DFT results

- cubic STO (Pm-3m), +3% biaxial strain in the (001) plane: PBEsol (remark: without LO-TO splitting) maximum zone-center phonon frequency (no LO-TO splitting) 534 1/cm; vs measured: unstrained SrTiO3 (cubic perovskite, Pm-3m): highest zone-centre phonon = 546 cm⁻¹ (earlier experimental reports)
- W2Se3Te (P3m1), P3m1 order with 15% unlike pairs: rev-vdW-DF2 ΔE relative to the P3m1 ordered structure (6% unlike pairs) -0.075 meV atom⁻¹
- Ga2S3 (Imm2), at 6 GPa: LDA lowest q = 0 optical phonon frequency ν_opt (minus sign if imaginary) 83.30 1/cm, one-third of the trace of the high-frequency dielectric tensor 7.278, direction-averaged n(0) 2.698; vs measured: Ga2S3 (γ, F-43m) at ambient pressure: electronic permittivity = 5.8 (298 K, infrared reflectivity)
- WMo3S8, 2D form, +3% uniaxial strain along a shortest lattice vector: PBEsol theoretical direct band gap 1.666 eV
- BeCd2HgSe4 (Pmm2): PET-OMat-S (machine-learned potential) mean atomic volume 26.4 Å3/atom
- HfZrO3Te, 2D form, +2% uniaxial strain along a shortest lattice vector: HSE06@PBE theoretical direct band gap 1.551 eV
- Ge3SiO8 (P2), +4.5% uniaxial strain along [100]: rigid-ion Morse (force field) strain energy Es 21.02 meV atom⁻¹, tension-positive uniaxial stress 16.30 GPa
- Hf3ZrO8 (Pmm2): HSE06 theoretical band gap 6.07 eV
- LiCu2Zn (P4/mmm): PBE mass density 6.516 g/cm³, ⟨dNN⟩ 2.614 Å, a 3.720 Å, c 3.672 Å, mean distance between the lithium site and the 12 closest atoms 2.619 Å
- In2NiSn (P3m1): SevenNet-l3i5 (machine-learned potential) mean atomic volume 22.2 Å3/atom
- CoFe (R-3m): RPBE DOS near EF (about ±0.4 eV) 1.111 states/eV per atom, spin polarization near EF -42.85 %, largest local spin magnetic moment μ_spin 2.489 Bohr magnetons; vs measured: Fe0.5Co0.5 (alloy): ordered moment = 2.9 μB (for Fe, neutron diffraction)
- AsP2 (C2/m): PBE+D3(BJ) minimum nearest-neighbour distance for As 2.547 Å
- Cs2CdS2O6 (R-3m): MACE-MPA-0+D3(BJ) (machine-learned potential) E_form -1.74 eV/atom
- FeB-type TiSi (Pnma): LDA mean atomic volume 14.1 Å3/atom
- SrHfNi4Si4 (C2/m): PBEsol E_form -0.68 eV/atom
- WSiC2 (P-4m2): MACE-MPA-0 (machine-learned potential) lowest q = 0 optical phonon frequency ν_opt (minus sign if imaginary) 194.8 1/cm
- ScInN2 (R-3m), +1.5% uniaxial strain along [0001]: PBE static εr 53.2
- cuprite (copper(I) oxide), +3% uniaxial strain along [111], other dimensions held: GW (G0W0@LDA) theoretical direct band gap 1.296 eV; vs measured: unstrained Cu2O (cuprite, Pn-3m): band gap = 2.1 eV
- Ge2SiN4 (Cc), -1.5% biaxial strain in the (001) plane, other dimensions held: PBEsol ⟨dNN⟩ 1.775 Å, minimum distance from Si to its nearest neighbors 1.733 Å, longest Si–neighbour distance in the first coordination sphere 1.765 Å
- Ge7Si5 (P3m1): HSE03 theoretical direct band gap 1.057 eV
- CrNi4Tl (P3m1): PBE magnetic moment 0.00 μB per atom
- PbCdF4 (P4/mmm): PBE a 4.026 Å, c 5.819 Å, mass density 6.965 g/cm³, ⟨dNN⟩ 2.443 Å
- NbZr3Si4 (Pmmm): PET-OMat-S (machine-learned potential) lowest q = 0 optical phonon frequency ν_opt (minus sign if imaginary) 46.52 1/cm
- Ge4TeSe3 (R3m), +3.6% uniaxial strain along [0001]: PBEsol (remark: doubtful) strain energy Es 3.611 meV atom⁻¹
- WC-type NbN (P-6m2), +2% biaxial strain in the (0001) plane, other dimensions held: PET-MAD-S 1.6 (machine-learned potential) strain energy Es 17.25 meV atom⁻¹, mean in-plane normal stress in the tension-positive convention 12.55 GPa
- Pb2HfNbS6 (Pmm2): PBE E_form -0.82 eV/atom
- MoSnTe4 (P3m1): LDA DOS near EF (about ±0.2 eV) 0.694 states/eV per atom
- CdZnO2 (P4/mmm), at 1 GPa: r²SCAN+rVV10 mass density 7.348 g/cm³, ⟨dNN⟩ 2.099 Å, mean distance between the zinc site and the 4 closest atoms 1.968 Å
- SrBi2O6 (P-31m): PET-MAD-S 1.6 (machine-learned potential) mean atomic volume 16.0 Å3/atom; vs measured: volume = 15.77 Å³/atom (diffraction)
- rock-salt calcium sulphide (Fm-3m), +1.5% biaxial strain in the (001) plane: optB88-vdW harmonic average of the effective mass of holes over crystal directions 0.511 mₑ, strain energy Es 4.372 meV atom⁻¹, mean in-plane normal stress in the tension-positive convention 2.093 GPa
- Sc2ZrHfO7 (Cmc21), on the lattice of Sc2ZrGeO7: LDA theoretical band gap 2.76 eV
- Sb2Te3 (R-3m), +2% biaxial strain in the (0001) plane: PBEsol+D3 theoretical band gap 0.00 eV; vs measured: unstrained Sb2Te3 (tetradymite, R-3m): band gap = 0.3 eV (298 K)